DFT results

| formula | space group | system | method | remark | result | experiment |
|---|---|---|---|---|---|---|
| GdFe₂Ge₂ | I4/mmm | - | DFT-PBEsol | - | formation energy per atom -0.54 eV per atom | - |
| ordered Sc₀.₅In₀.₂₅Al₀.₂₅N | R3̄m | +2% uniaxial deformation along [0001], cell otherwise fixed | DFT-PBEsol | without LO-TO splitting | highest Γ-point phonon frequency 658 cm^-1 | - |
| Co₂OS | P6̄m2 | - | DFT-r2SCAN | - | mean Fermi velocity ⟨v_F⟩ 2.214 10⁵ m/s | - |
| PtCoO₂ delafossite | - | - | DFT-PBEsol | - | cell volume per atom 10.1 Å^3/atom | - |
| Y₂Sc₃N₅ | R3̄m | -4.5% (0001) biaxial strain | PET-OMat-S (machine-learned potential) | - | total energy per atom referenced to zero strain 71.84 meV per atom; average in-plane stress (σ_xx + σ_yy)/2 (tensile > 0) -21.28 GPa | - |
| Ga₅AlN₆ | P31m | +1% uniaxial deformation along [112̄0] | DFT-PBE | - | harmonic average of the effective mass of holes over crystal directions 0.451 m_0; total energy per atom referenced to zero strain 0.988 meV per atom; stress along the uniaxial loading direction (positive for tension) 2.822 GPa | - |
| Pb₂CGe | Cm | -2% (100) biaxial strain | PET-MAD-S 1.6 (machine-learned potential) | - | total energy per atom referenced to zero strain 4.992 meV per atom; average in-plane stress (σ_xx + σ_yy)/2 (tensile > 0) -1.647 GPa | - |
| NbRe5 | Cmmm | - | PET-OMAD-S (machine-learned potential) | - | lowest zone-center optical phonon frequency (negative if imaginary) -36.20 cm^-1 | - |
| stannite-type copper zinc tin selenide | - | +1.5% (100) biaxial strain | HSEsol | - | calculated band gap 0.33 eV | unstrained Cu2ZnSnSe4 (I-4): band gap 1.0 eV |
| Hf₃Ti₂NbN₆ | Amm2 | - | DFT (LDA) | - | calculated band gap 0.00 eV | - |
| ordered ZnS₀.₅Se₀.₅ | R3̄m | - | SevenNet-0 (machine-learned potential) | - | elastic tensor component C44 26.49 GPa; polycrystalline Poisson's ratio ν (Hill average) 0.341; longitudinal wave velocity of the polycrystalline aggregate 4.670 km/s; shear sound speed (polycrystalline) 2.296 km/s; elastic-constant Debye temperature T_D 292.8 K | - |
| In₆PAs₂Sb₃ | P3m1 | - | PET-OMat-S (machine-learned potential) | - | lowest zone-center optical phonon frequency (negative if imaginary) 22.93 cm^-1 | - |